DFT results

formula & symmetry & system & functional & remark & result & lab value \\
\hline
trigonal LuScO$_3$ (lutetium scandium oxide) & P3m1, No. 156 & - & PBE & - & directional harmonic mean hole mass ⟨1/m$_h$*⟩⁻¹ 0.805 m_0 & - \\
cubic zinc monosulfide & - & sheared by +2.4% between the [001] and [110] axes & GW (G0W0@PBE) & - & calculated lowest direct bandgap 3.296 eV & unstrained ZnS (zincblende, F-43m): band gap = 3.68 eV (300 K) \\
hexagonal Mn$_3$Sn & P6$_3$/mmc, No. 194 & ε$_{biax}$ = +1% in the (0001) plane, all other strains zero & PBEsol & - & largest local magnetic moment (spin contribution) 1.679 μ_B; energy relative to the unstrained structure 2.958 meV/atom; direction-averaged in-plane stress σ$_{ip}$ (positive for tension) 3.842 GPa & unstrained Mn3Sn (P63/mmc): ordered moment = 3 μB (for Mn, by neutron diffraction) \\
Hf2TiC3 & P2/m & -2.4% biaxial strain in the (001) plane & PBEsol & - & largest C–ligand distance in the first coordination shell 2.279 Å; ε$_⊥$ (normal to the (001) plane) 1.397 % & - \\
Mg2TlAl & F-43m & - & PBE & doubtful & Fermi-surface average of v$_F$ 9.066 10⁵ m/s & - \\
orthorhombic NbW$_2$Mo & Pmmm, No. 47 & - & PBE & doubtful: it includes the strain energy of another functional's geometry & heat of formation -0.06 eV atom⁻¹ & - \\
rhombohedral MgNi$_3$O$_4$ & R-3m, No. 166 & biaxial ε$_∥$ = +1.2%, (11-20) plane & rigid-ion Morse (force field) & - & V/N 9.4 Å³/atom & - \\
AgCuCl2 & P3m1 & +1.2% biaxial strain in the (0001) plane & HSE06 & - & calculated lowest direct bandgap 2.070 eV & - \\
hexagonal Sr$_6$GaN$_5$ & P6$_3$/mcm, No. 193 & biaxial ε$_∥$ = +2%, (0001) plane & PBEsol & - & directional harmonic mean hole mass ⟨1/m$_h$*⟩⁻¹ 2.270 m_0; energy relative to the unstrained structure 7.725 meV/atom; direction-averaged in-plane stress σ$_{ip}$ (positive for tension) 3.025 GPa & - \\
tetragonal TiWCr$_2$C$_2$ & P4mm, No. 99 & - & PBE & doubtful: it includes the strain energy of another functional's geometry & heat of formation -0.32 eV atom⁻¹ & - \\
orthorhombic AlB$_5$P$_6$ & Amm2, No. 38 & - & rev-vdW-DF2 & - & V/N 17.0 Å³/atom & - \\
PtBi2 & P31m & +2.4% biaxial strain in the (0001) plane & PBE & doubtful & energy relative to the unstrained structure 8.756 meV/atom & - \\
tetragonal La$_2$PbS$_4$ & I-42d, No. 122 & biaxial ε$_∥$ = -1.6%, (110) plane & PBEsol & - & directional harmonic mean hole mass ⟨1/m$_h$*⟩⁻¹ 0.793 m_0; energy relative to the unstrained structure 4.491 meV/atom; direction-averaged in-plane stress σ$_{ip}$ (positive for tension) -1.911 GPa & - \\
tetragonal TaAs$_2$ (tantalum diarsenide) & I4/mmm, No. 139 & - & PBE & - & density 10.81 g/cm3; nearest-neighbor distance averaged over all atoms 2.783 Å; unit cell dimension a 3.439 Å; c 8.592 Å; mean distance between the arsenic site and the 10 closest atoms 2.836 Å & TaAs2 (NbAs2 type, C2/m): density = 10.34 g/cm³ (X-ray density, X-ray diffraction) \\
SbTaC2 & R3m & - & r2SCAN+rVV10 & - & V/N 18.7 Å³/atom & - \\
perovskite-type Sc$_3$BIn & - & - & PBEsol & - & bulk modulus B 83 GPa & - \\
Sb$_2$S$_3$ (diantimony trisulfide) & - & atomically thin sheet & PBE & - & calculated electronic band gap 0.70 eV & - \\
ScAlO3 & R3c & -1% uniaxial strain along [1-100] & r²SCAN & - & V/N 9.7 Å³/atom & unstrained ScAlO3 (Pnma): volume = 9.30 Å³/atom (293 K, diffraction) \\
famatinite (Cu$_3$SbS$_4$) & - & biaxial ε$_∥$ = -0.75%, (001) plane & r²SCAN & - & energy relative to the unstrained structure 0.602 meV/atom; direction-averaged in-plane stress σ$_{ip}$ (positive for tension) -0.670 GPa & - \\
tetragonal Al$_2$PbSnO$_6$ & P4/mmm, No. 123 & - & vdW-DF-C09 & - & V/N 14.3 Å³/atom & - \\
rhombohedral BaGeF$_6$ (barium fluorogermanate) & R-3m, No. 166 & biaxial ε$_∥$ = +1.6%, (0001) plane & WC & - & softest optical mode frequency at q = 0 (negative if unstable) -38.00 cm-1 & - \\
zinc-blende cadmium monoxide & - & biaxial ε$_∥$ = +1%, (110) plane & MACE-MPA-0 (machine-learned potential) & - & softest optical mode frequency at q = 0 (negative if unstable) 297.7 cm-1 & - \\
double perovskite Ba2ScNbO6 & Fm-3m & +1.6% biaxial strain in the (001) plane & SCAN & - & calculated electronic band gap 3.03 eV & - \\
ordered GeS$_{1.5}$Se$_{0.5}$ & - & atomically thin sheet & LAK & doubtful & IP 6.35 eV & - \\
NbTi & Pm-3m & - & PBEsol & - & unit cell dimension a 3.223 Å; density 6.982 g/cm3; nearest-neighbor distance averaged over all atoms 2.791 Å & - \\
trigonal ordered ZnS$_{0.5}$Se$_{0.5}$ & P3m1, No. 156 & - & GW (G0W0@PBE) & - & calculated electronic band gap 2.43 eV & - \\
CdMg3O4 & P3m1 & - & PET-OMat-S (machine-learned potential) & - & V/N 13.4 Å³/atom & - \\
3R-copper aluminum dioxide & - & - & PBE & - & calculated lowest direct bandgap 2.645 eV & - \\
V3AgZn8 & P4/mmm & - & LDA & doubtful: it includes the strain energy of another functional's geometry & heat of formation 0.05 eV atom⁻¹ & - \\
trigonal CaCdZnO$_3$ & P3m1, No. 156 & - & SevenNet-l3i5 (machine-learned potential) & - & V/N 15.8 Å³/atom & - \\
NaCl-type cadmium monosulfide & - & P = 3 GPa & PET-MAD-S 1.6 (machine-learned potential) & - & V/N 19.5 Å³/atom & CdS (F-43m) at ambient pressure: volume = 24.81 Å³/atom (diffraction) \\
Cu2ZnZrS4 & I-4 & - & revPBE & - & softest optical mode frequency at q = 0 (negative if unstable) 66.70 cm-1 & - \\